Within r2SCAN, PdNiGeSi(110) (space group Pmm2, #25) (4.6 Å thick) is found to have a calculated band gap of 0.00 eV. Within r2SCAN, K3NaIn4Te8 (space group P422, #89) is found to have a hole conductivity effective mass (directional harmonic mean) of 0.604 m₀ and an energy of mixing ΔE_mix (reference states: KInTe2 and NaInTe2, both in space group I4/mcm) of 3.022 meV/atom. Within PBEsol, a neutral Pt-on-Mo antisite in MoPt2Si3 (space group Pmc21) (24-atom cell) is found to have a DOS within ~0.4 eV of EF of 0.240 states/eV per atom. Within rSCAN, the (11-20) surface of BeZnO2 (space group P3m1) (5.9 Å film) is found to have a CBM depth below vacuum of 3.44 eV. Within r2SCAN, a substitutional Cl impurity at the C site (Cl_C) in Hf3CN2 (space group C2/m, #12) (1 in every 5 substituted) (remark: doubtful) is found to have a substitution energy of 3.62 eV. In2GaAl2P5(11-20) (space group R3m, #160) (4.0 Å thick) was studied in LDA, where its CBM depth below vacuum equals 3.94 eV. Within MACE-MPA-0 (machine-learned potential), ScCu2InO4(010) (space group C2/m, #12) (6.4 Å thick) is found to have an E_surf of 0.89 J/m2. dimanganese arsenide (space group P4/nmm, #129) was studied in PET-OMat-S (machine-learned potential), where its V/N equals 13.9 Å3/atom. Measurements on it find a volume of 14.86 Å³/atom (diffraction). GaAlN2 (space group Pmn21) was studied in MACE-MPA-0 (machine-learned potential), where its V/N equals 11.2 Å3/atom. TaP2 (space group I4/mmm) was studied in PBEsol, where its DOS within ~0.4 eV of EF equals 0.384 states/eV per atom. A neutral Zr antisite on the Hf site (Zr_Hf) in HZO (space group Pmn21, #31) (24-atom cell, μi = μi(pure element)) was studied in MACE-MPA-0 (machine-learned potential), where its E_form equals 0.68 eV. Within rSCAN, Cd substituting for Ag (site 5 of 5) in AuAg12In3 (space group Pmmm) (8.33% Cd) is found to have a DOS within ~0.4 eV of EF of 0.281 states/eV per atom. Within r2SCAN, Sn2F3I(110) (space group Cmcm, #63) (8.1 Å thick) is found to have a CBM depth below vacuum of 2.55 eV. Within PET-OMat-S (machine-learned potential), CsCl-type HfCo(110) (8.8 Å thick) (remark: not the ground state) is found to have an E_surf of 1.51 J/m2. Within PBEsol, Mg2Zn2S3Se(11-20) (space group P3m1, #156) (9.8 Å thick) is found to have an IP of 5.95 eV. A neutral N vacancy (next to 3 Si) in Ge3Si3N8 (space group R3) (28-atom cell, from the pure elements) was studied in PBEsol, where its E_form equals 5.23 eV. Within PBE, BaTeS2 (space group P-421m, #113) is found to have an effective mass of electrons of 0.68 m₀. A substitutional Ga impurity at the Ge site (Ga_Ge) (site 3 of 3) in Ge3SiO8 (space group Pmmm, #47) (1 in every 12 substituted) was studied in PBEsol, where its substitution energy equals 1.22 eV. Within PBEsol, a neutral As antisite on the Tl site (As_Tl) in Sr2TlAsI2 (space group P-6m2, #187) ((0001) biaxial strain ε = +0.75% (indexed on the ordered crystal's axes), 24 atoms per cell, elemental reference states) (remark: doubtful: it includes the strain energy of another functional's geometry) is found to have an E_form of 2.68 eV. Within PBE+D3(BJ), a free-standing 2D crystal of HfZrSe2Te2 (space group P2/m, #10) (1L) is found to have an energy of cleavage of 0.48 J/m2. Within HSE06, HPbOBr(100) (space group Pnma, #62) (7.3 Å thick) is found to have a calculated band gap of 3.89 eV. A substitutional Mo impurity at the Nb site (Mo_Nb) (next to 6 S) in NbSSe (space group P-6m2, #187) (1 in every 8 substituted) was studied in PBE+D3(BJ), where its lattice constant a equals 3.341 Å, its lattice constant c equals 12.20 Å, its mean dopant–neighbour distance over the 6 closest atoms equals 2.436 Å and its relative change in volume per atom equals -1.097 %. Within HSEsol, CdPbSeTe(11-20) (space group P3m1, #156) (11.6 Å thick) is found to have a calculated lowest direct bandgap of 2.019 eV. Hf4C3N (space group Pm-3m, #221) was studied in PBEsol, where its DOS within ~0.4 eV of EF equals 0.191 states/eV per atom.